DFT results

With DFT-PBE, we obtain for ordered TiSi0.5Ge1.5 (C2, no. 5) (-0.5% uniaxial strain along [001]) a volume per atom of 15.6 Å³ per atom. Calculations on tetragonal WSi2 (I4/mmm) (-0.5% biaxial strain in the (001) plane) with DFT (r2SCAN) yield an average DOS within approximately ±0.2 eV of the Fermi level of 0.070 states/eV per atom. Calculations on marcasite-type ruthenium diphosphide (Pnnm, no. 58) (+3% biaxial strain in the (100) plane) with DFT-PBEsol yield a frequency of the lowest Γ-point optical mode (negative values denote imaginary frequencies) of 189.6 cm^-1. With HSE06@PBE, we obtain for BaPbLaPO6 (F-43m, no. 216) (+1% biaxial strain in the (001) plane) a calculated direct gap Eg,dir of 4.425 eV. Calculations on PtCoO2 delafossite (-1.5% uniaxial strain along [11-20]) with DFT-PBEsol (remark: doubtful: two programs disagree under PBEsol) yield a Fermi velocity averaged over the Fermi surface of 5.523 10⁵ m/s. With DFT-PBEsol, we obtain for VNbO4 (Pc, no. 7) (-0.8% biaxial strain in the (001) plane) an average DOS within approximately ±0.4 eV of the Fermi level of 0.408 states/eV per atom, a spin polarization ratio near the Fermi energy of 69.47 %, a largest atomic spin magnetic moment of 1.616 μ_B, a strain-induced change in total energy of 1.809 meV atom⁻¹ and a direction-averaged in-plane stress σip (positive for tension) of -2.942 GPa. Calculations on a two-dimensional structure of ordered Hf0.5Ti0.5SeTe (on the lattice of HfZrSe2Te2) with DFT-PBEsol (remark: doubtful) yield a workfunction of 5.02 eV. Calculations on bcc indium metal with DFT-PBEsol yield a volume per atom of 25.8 Å³ per atom. Experiment gives In (I4/mmm) a volume of 26.02 Å³/atom (diffraction).